First-principles data

1. RuCoPtNi (Pmmm): PBEsol a-axis lattice constant 3.540 Å, lattice parameter b 3.696 Å, c 3.785 Å, D_calc 13.87 g/cm³, avg. NN distance rNN 2.559 Å
2. ScAl3C3 (P6_3/mmc), +2.25% biaxial (0001) strain at constant perpendicular cell length: r2SCAN E_strain 17.08 meV per atom, avg. in-plane stress (+ = tension) 10.10 GPa
3. MnFeP2 (Pmc2_1): r2SCAN net magnetic moment μ 0.47 Bohr magnetons per atom
4. ordered Hf0.5Ti0.5Se2, 2D form, uniaxial Δa/a0 = +2%, with a the shortest lattice vector: PBE a-axis lattice constant 3.736 Å, lattice parameter b 6.318 Å, avg. NN distance rNN 2.606 Å, distance between the outermost atomic planes 3.143 Å, minimum first-shell coordination distance d_min of Hf 2.661 Å, longest Hf bond length in the first coordination shell 2.678 Å
5. WSeS (tungsten sulfide selenide) (P-6m2), under biaxial strain of +2.4% in the (0001) plane: LDA orientationally averaged effective hole mass (harmonic average) 0.636 m_e
6. CdZnNI (R3m): PET-OMat-S (machine-learned potential) lowest q = 0 optical phonon frequency ν_opt (minus sign if imaginary) 14.08 cm^-1
7. InGa2As2Sb (Imm2): PBE calculated electronic band gap 0.00 eV
8. TiAl2 (Cmmm), +2% uniaxial strain along [010]: PET-OMAD-S (machine-learned potential) E_strain 2.775 meV per atom, tension-positive uniaxial stress 3.084 GPa
9. Zr2TaCo2Si3 (Cmc2_1): PET-OMat-S (machine-learned potential) (remark: without LO-TO splitting) highest Γ-point phonon frequency 429 cm^-1
10. CdZn3O4 (Amm2): r2SCAN cell volume per atom 13.5 Å^3/atom
11. cubic Laves phase ZrZn2: PW91 cell volume per atom 16.8 Å^3/atom; vs lab value: volume = 16.86 Å³/atom (diffraction)
12. ordered FeSn0.25Si0.75 (R3): SevenNet-0 (machine-learned potential) cell volume per atom 12.6 Å^3/atom